Calculated properties

At the revPBE level, LaInPb (space group I4₁md) shows a formation energy of -0.32 eV per atom. At the HSE06@PBE level, ordered Sn₀.₅Ge₁.₅SiN₄ (space group Pm) shows a calculated smallest direct gap of 3.602 eV. At the revPBE level, TiMoN₂ (space group P3̄m1) shows a volume of 10.0 Å³ per atom. According to GW (G0W0 from PBE), cubic LiI (-2% biaxial strain in the (001) plane) has a calculated band gap of 5.87 eV. In experiments on unstrained LiI (Fm-3m), the band gap is 6.4 eV. At the optB88-vdW level, Rh (space group Fm-3m) shows an elastic constant C44 of 179.6 GPa. In experiments on it, the C44 is 184 GPa (single crystal). According to GLLB-SC, cubic perovskite CaSnO3 (space group Pm-3m) (remark: doubtful) has a hole mass (harmonic mean over directions) of 1.103 m_e. At the PW91 level, rock-salt SiC (space group Fm3̄m) shows a volume of 8.4 Å³ per atom. Experimentally, SiC (R3m) has a volume of 10.35 Å³/atom (diffraction). At the LAK level, a two-dimensional (2D) nanosheet of GeSSe (on the lattice of SnSSe) (remark: doubtful) shows an electron affinity of 5.71 eV. According to PBEsol, Hg2SeTe (space group C2/m) (on the lattice of Pb2SeTe) has a density of states within about 0.2 eV of the Fermi level of 0.303 states/eV per atom. At the PBEsol level, WRe2 (space group Fmmm) shows a density of states within about 0.2 eV of the Fermi level of 0.938 states/eV per atom. At the PET-OMAD-S (machine-learned potential) level, InBSb2 (space group P-4m2) (-1% biaxial strain in the (001) plane) (remark: without LO-TO splitting) shows a highest zone-center phonon frequency of 496 cm⁻¹. At the PBE level, B₆P (space group R3̄m) shows a lattice constant a of 5.993 Å, a lattice constant c of 11.85 Å, a density of 2.590 g/cm³, a mean distance to the nearest neighbour of 1.769 Å, a shortest distance from B to its first shell of neighbours of 1.740 Å and a longest distance from B to its first shell of neighbours of 1.917 Å. As measured, B6P (R-3m) has a = 5.984, c = 11.85 Å (rhombohedral, hexagonal axes) and a density of 2.6 g/cm³ (rhombohedral). At the PBE level, IrPdSi₂ (space group Pmn2₁) shows a volume of 14.7 Å³ per atom. At the PET-OMat-S (machine-learned potential) level, WHfS₄ (space group P3̄m1) (remark: doubtful: it includes the strain energy of another functional's geometry) shows a formation energy of -1.01 eV per atom. At the PBE+U level, CuCoNiO₄ (space group Pnma) shows a formation energy of -0.98 eV per atom. At the PBE level, H₄CoO₂Cl₂ (space group Immm) (remark: doubtful: the cell's symmetry or starting geometry may have kept it from a lower structure) shows a density of 2.265 g/cm³, a mean distance to the nearest neighbour of 1.368 Å, a lattice constant a of 3.605 Å, a lattice constant b of 8.109 Å, a lattice constant c of 8.320 Å and a mean distance from the Co site to its 2 nearest neighbours of 2.015 Å. In experiments on H4CoO2Cl2 (C2/m), the density is 2.477 g/cm³ (298 K, specific gravity 25/25 C). According to PBEsol, Cs2NaBiBr6 (space group Fm-3m) has a volume of 36.8 Å³ per atom. At the HSE06@PBE level, ordered AlP₀.₅As₀.₅ (space group P3m1) (at 1.5 GPa) shows a calculated band gap of 2.30 eV. According to PBE, Ni₄FeRu₃ (space group R3̄m) (at 2.5 GPa) has a density of states within about 0.2 eV of the Fermi level of 1.448 states/eV per atom, a spin polarisation near the Fermi level of -13.79 % and a largest spin moment on one atom of 2.477 μB. According to PBEsol, W (space group Im3̄m) has an elastic constant C44 of 152.7 GPa, a Poisson's ratio (Hill average) of 0.290, a longitudinal speed of sound in a polycrystal of 5.247 km/s, a transverse speed of sound in a polycrystal of 2.855 km/s and an elastic Debye temperature of 378.6 K. In the lab, it shows a C44 of 151.4 GPa (cubic, single crystal, 293 K), a Poisson's ratio of 0.28 (bcc), a longitudinal speed of sound of 5.18 km/s (ultrasonic), a transverse speed of sound of 2887 m/s (293 K) and a Debye temperature of 310 K (3-layer polytype, calorimetric, fitted where Cm = half of 3R). According to PET-OMAD-S (machine-learned potential), ordered Au₃Sn₀.₅Ge₀.₅ (space group Pmm2) has a formation energy of -0.02 eV per atom. At the SevenNet-0 (machine-learned potential) level, cubic ZrP shows a bulk modulus of 144 GPa. According to PET-OMat-S (machine-learned potential), thiospinel FeCr₂S₄ has a volume of 17.7 Å³ per atom. When it is measured, the volume is 17.83 Å³/atom (diffraction). According to r2SCAN, vacancy-ordered double perovskite Cs₂TeCl₆ (+2% biaxial strain in the (001) plane) has a mean electron effective mass of 0.70 electron masses. According to PBEsol, Al₈BC₅ (space group R3̄m) (+0.8% uniaxial strain along [0001]) has a volume of 11.9 Å³ per atom. At the PBE+D3(BJ) level, ordered In₀.₇₅Ga₀.₂₅Se₀.₇₅S₀.₂₅ (space group P3m1) (+2.25% biaxial strain in the (0001) plane) shows an energy relative to the unstrained cell of 6.861 meV/atom and a mean in-plane stress, positive in tension of 1.735 GPa. At the LDA level, zinc-blende GaSb (space group F-43m) (-1% biaxial strain in the (001) plane) (remark: without LO-TO splitting) shows a highest zone-center phonon frequency of 234 cm⁻¹. In the lab, unstrained GaSb (zinc blende, F-43m) shows a highest zone-centre phonon of 225.6 cm⁻¹ (Raman scattering). According to SevenNet-0 (machine-learned potential), Zr₂Nb₄C₃N₃ (space group P3m1) (+2.4% biaxial strain in the (10-10) plane) has an energy relative to the unstrained cell of 15.93 meV/atom and a mean in-plane stress, positive in tension of 8.967 GPa. According to HSE06, InGaAlAs₃ (space group Pmm2) has a calculated band gap of 1.28 eV. At the HSE03 level, Cu2ScAlO4 (space group P2/m) shows a calculated band gap of 3.17 eV. At the vdW-DF-cx level, Li₂ZrWO₆ (space group R3) (-1.5% biaxial strain in the (0001) plane, other dimensions held) shows a hole mass (harmonic mean over directions) of 2.101 m_e. According to PBE, B2 RuAl (space group Pm3̄m) (-1.2% uniaxial strain along [110]) has a volume of 13.5 Å³ per atom. Measurements on unstrained RuAl (Pm-3m) find a volume of 13.39 Å³/atom (diffraction).